| crystal | space group | case | method | remark | result | measured |
|---|---|---|---|---|---|---|
| Li2Pd3B | P4332 | - | r²SCAN | - | net moment 0.0 μB per atom | - |
| (10-10)-oriented AlNbN2 surface | P63/mmc | - | r²SCAN | - | work function 3.4 eV | - |
| Rb9ScRh8Sn12O42 | P-1 | - | HSE | - | calculated band gap 3.2 eV | - |
| TaS2Cl2 | C2/m | H interstitial defect (H_i) | the study of a defect in HSE06 (with r²SCAN+rVV10's lattice and size correction) | - | defect's donor level by HSE06, below the conduction-band bottom 2.19 eV; defect's acceptor level by HSE06, above the valence-band top 0.92 eV; defect's deepest level by HSE06, from the nearer band edge 0.92 eV; formation energy of interstitial H⁺ at the valence-band top, from H2 gas, by HSE06 1.57 eV | - |
| La3BiO6 | Ia-3 | - | r²SCAN | - | shear modulus 41 GPa; Young's modulus 110 GPa | - |
| α-silicon nitride | - | - | HSE | - | calculated least direct gap 6.21 eV; density 3.19 g/cm³; energy above competing phases -509 meV/atom | optical gap 5.6 eV (powder, diffuse reflectance edge), density 3.2 g/cm³ (α, ceramic, hot pressed) |
| CuZr8N8S5 | P3m1 | - | r²SCAN | - | energy of formation -1.8 eV per atom | - |
| La2Ni2S | R-3m | - | GGA-PBEsol | - | volume 21 Å³ per atom | - |
| RhIrSe3 | Pna21 | - | r²SCAN | - | density 9.62 g/cm³; energy above competing phases 19 meV/atom; cohesive energy 4.45 eV/atom; states at Fermi level 0.02 per eV per atom | - |
| TmZrGa4 | I-4m2 | (001) surface | RPBE | - | adsorption energy of whole N2 in RPBE -0.29 eV | - |
| HgF2·H2O | P4/nmm | - | r²SCAN+rVV10 | - | volume 10 Å³ per atom | - |
| Hf2Te | C2/m | - | r²SCAN+rVV10 | - | net moment 0.0 μB per atom | - |
| Li3InN2 | Ibam | - | r²SCAN | - | density 4.00 g/cm³; cohesive energy 3.10 eV/atom | - |
| (11-3)-oriented Dy11Y5O24 surface | P1 | - | G0W0 from r²SCAN, with the vacuum from r²SCAN | 4f levels left out | electron affinity by G0W0 at the most stable face 1.37 eV; ionisation energy by G0W0 at the most stable face 7.49 eV | - |
| Na15Mg4Al7Sn4O30 | C2 | - | r²SCAN | - | electronic permittivity by r2SCAN 2.99 | - |
| (011)-oriented AgNiF6 surface | P-1 | - | r²SCAN+U+rVV10 | - | surface energy 0.3 J/m² | - |
| Ca5LaGe3 | Imm2 | - | r²SCAN | - | bulk modulus 40 GPa | - |
| PbSn3Te4 | Pm-3m | (210) surface | r²SCAN+rVV10 | - | surface energy 0.4 J/m² | - |
| yttrium sesquitelluride | C2/m | - | HSE | - | calculated least direct gap 1.82 eV; calculated band gap with spin-orbit coupling 1.02 eV | - |
| KLa2GdO4I2 | P4/mmm | - | r²SCAN+rVV10 | - | density 5.69 g/cm³; energy above competing phases 55 meV/atom; cohesive energy 5.88 eV/atom | - |
| NiZr2Te4 | C2/m | - | r²SCAN | - | density 6.00 g/cm³; energy above competing phases 6 meV/atom; cohesive energy 4.50 eV/atom; states at Fermi level 0.04 per eV per atom | - |
| Nb5Rh5GaGe4 | I-4 | - | r²SCAN | - | volume 18 Å³ per atom | - |
| Ti7C6 | P-1 | - | r²SCAN | - | density 4.74 g/cm³; energy above competing phases 0 meV/atom; cohesive energy 7.03 eV/atom; states at Fermi level 0.24 per eV per atom | - |
| Ac2Te3O12 | C2/c | - | HSE | - | volume 16 Å³ per atom | - |
| Lu16NiTi15O56 | R-3m | - | HSE | - | calculated band gap with spin-orbit coupling 3.04 eV | - |
| FeSn(BO3)2 | R-3 | - | r²SCAN+U | - | energy of formation -2.3 eV per atom | - |
| BaZrP2 | R-3m | - | r²SCAN | - | bulk modulus 75 GPa | - |
| Ta2IrAl3 | P63/mmc | - | r²SCAN | - | resistivity at 300 K of a square wire 8 nm wide in r2SCAN 37.6 μΩ cm | - |
| ordered Ba0.5Sr1.5MnTiO6 | Pmmm | - | HSE | - | calculated band gap 2.3 eV | - |
| LiCa3SbO6 | R-3c | - | HSE | - | calculated band gap 5.5 eV | - |
| CsLa3SnTe3 | P2/m | - | r²SCAN+rVV10 | - | density 5.64 g/cm³; energy above competing phases 21 meV/atom; cohesive energy 4.63 eV/atom; states at Fermi level 0.12 per eV per atom | - |
| Ni4N | Pm-3m | (111) surface | RPBE | - | surface energy 1.4 J/m² | - |